DFT-HSE06 run on Cd₃Mg₃Sn₂Zn₄ [I4/mmm] finished: calculated band gap = 0.00 eV
DFT-PBEsol run on AgInSTe [I212121] (remark: without LO-TO splitting) finished: highest zone-center phonon frequency = 281 cm-1
PET-OMAD-S+D3(BJ) (machine-learned potential) run on scandium orthovanadate [Cmcm] (remark: without LO-TO splitting) finished: highest zone-center phonon frequency = 928 cm-1; vs experiment: ScVO4 (I41/a): highest zone-centre phonon = 826.1 cm⁻¹ (powder, Raman)
MVS run on SrV2O6 [C2/m] (remark: doubtful) finished: mean electron effective mass = 6.31 m_e
DFT-PBEsol run on As₃Nb₃PSb₂Ta₃ [C2], -2.25% biaxial strain in the (001) plane (remark: without LO-TO splitting) finished: highest zone-center phonon frequency = 364 cm-1
PBEsol+SOC run on Cd₂MgSTe₂ [P3m1] finished: lowest optical phonon at the zone centre (negative if imaginary) = 25.64 cm⁻¹
DFT-r2SCAN run on KLiSe [P6̄m2] finished: mean electron effective mass = 0.32 m_e
optB88-vdW run on MoNi₄ReTi₆ [I4/mmm] finished: formation energy = -0.38 eV/atom
rVV10 run on Cl₆Ge₂Ni [P3̄] finished: elastic constant C33 = 19.58 GPa, elastic constant C44 = 4.48 GPa, largest spin moment on one atom = 1.499 μB, Poisson's ratio (Hill average) = 0.299
DFT-PBEsol run on La₂Rh [R3̄m] (remark: doubtful: it relaxed to a cell whose proportions differ from the given one's by over 8%) finished: elastic constant C13 = 23.45 GPa, elastic constant C33 = 21.08 GPa, elastic constant C44 = 22.42 GPa, Drude plasma energy (mean over directions) = 4.291 eV, Drude plasma energy (in the basal plane) = 4.556 eV, Drude plasma energy (along c) = 3.706 eV
DFT-r2SCAN run on Al₃InPSb₃ [R3m], -2% uniaxial strain along [11-20] finished: volume = 28.2 Å³/atom
mBEEF run on AlInZr₆ [Pm3̄] finished: density of states within about 0.2 eV of the Fermi level = 1.103 states/eV per atom